[SevenNet-0 (machine-learned potential)] cubic Ba6SnO8 (space group Fm-3m, no. 225): volume = 21 Å³ per atom
[rev-vdW-DF2] tetragonal Mg3CdSn2Se6 (space group P4mm, no. 99): volume = 27 Å³ per atom
[hybrid DFT (HSE06)] triclinic CuZn2P2O8 (space group P-1, no. 2), (100) biaxial strain, ε = -3.6%: volume = 11 Å³ per atom
[WC] rhombohedral CrGaB2O6 (space group R-3, no. 148), uniaxial strain ∥ [0001]: +2.25%: volume = 9 Å³ per atom
[DFT (PBEsol)] monoclinic CoIrPt2Cu2 (space group C2/m, no. 12): volume = 13 Å³ per atom
[r2SCAN+D3(BJ)] rhombohedral HfZrSnSe6 (space group R-3, no. 148), R-3 atomic arrangement with 0% mixed pairs: volume = 26 Å³ per atom
[DFT (r2SCAN)] orthorhombic Ta3W3Ti2 (space group Immm, no. 71): volume = 17 Å³ per atom
[DFT (PBEsol)] K3AgH4 (space group Imm2): volume = 19 Å³ per atom
[mBEEF] MgAu2Ga (space group Fm-3m), +0.8% biaxial strain in the (001) plane: volume = 16 Å³ per atom [experiment: unstrained MgAu2Ga (P63/mmc): volume = 17.91 Å³/atom (297 K, diffraction)]
[DFT (r2SCAN)] cubic Cu6MoO8 (space group Pm-3, no. 200): volume = 11 Å³ per atom
[PET-MAD-S 1.6 (machine-learned potential)] tetragonal CuNiO2 (space group I4122, no. 98), (100) biaxial strain, ε = +1%: volume = 10 Å³ per atom
[LDA+U] rhombohedral BeZn3TeS3 (space group R3m, no. 160): volume = 19 Å³ per atom
[DFT (PBEsol)] tetragonal MnCoFe2 (space group P4/mmm, no. 123): volume = 11 Å³ per atom
[DFT (r2SCAN)] Pb2FeMoO6 (space group P4/mmm) (remark: doubtful): volume = 13 Å³ per atom
[PET-OMat-S (machine-learned potential)] orthorhombic AgFeSnSe4 (space group Imma, no. 74): volume = 23 Å³ per atom
[DFT (PBEsol)] α-AlF3 (space group R-3c): volume = 11 Å³ per atom [experiment: volume = 10.92 Å³/atom (diffraction)]
[r2SCAN+rVV10] trigonal Ga3B3N4P2 (space group P3m1, no. 156): volume = 11 Å³ per atom
[MACE-MPA-0 (machine-learned potential)] tetragonal Mg2TiCd (space group P4/mmm, no. 123): volume = 20 Å³ per atom
[BEEF-vdW] tetragonal MgCuZn2O4 (space group I-42m, no. 121), at p = 2 GPa: volume = 12 Å³ per atom
[MACE-MPA-0 (machine-learned potential)] hexagonal FeCoPt (space group P63/mmc, no. 194), at p = 1.5 GPa: volume = 13 Å³ per atom
[hybrid DFT (HSE06)] monoclinic Ta2Pt2S6TeSe (space group Cm, no. 8): volume = 22 Å³ per atom
[EAM (force field)] gamma-titanium aluminide: volume = 17 Å³ per atom
[DFT (r2SCAN)] rhombohedral Rh3Pb2S2 (space group R-3m, no. 166), (0001) biaxial strain, ε = -1.6%: volume = 19 Å³ per atom
[DFT (r2SCAN)] monoclinic TiNbO4 (space group C2/m, no. 12): volume = 13 Å³ per atom
[MS-B86bl] trigonal Ge5SnS5Se (space group P3m1, no. 156), at p = 6 GPa: volume = 19 Å³ per atom
[hybrid DFT (HSE06)] rhombohedral BiAlO3 (space group R3c, no. 161): volume = 11 Å³ per atom
[hybrid DFT (HSE06)] orthorhombic AgZn5 (space group Cmmm, no. 65), uniaxial strain ∥ [010]: -0.75%: volume = 15 Å³ per atom
[DFT-LDA] tetragonal BeMnS2 (space group I-42d, no. 122): volume = 16 Å³ per atom
[DFT (PBEsol)] rhombohedral HgRhF6 (space group R-3, no. 148): volume = 14 Å³ per atom
[MACE-MPA-0 (machine-learned potential)] YZrNO2 (space group I212121): volume = 14 Å³ per atom
[DFT (r2SCAN)] Hg5Se2Te3 (space group Immm): volume = 27 Å³ per atom
[DFT (r2SCAN)] orthorhombic TiRhPtCu (space group Pmmm, no. 47), at p = 4.5 GPa: volume = 14 Å³ per atom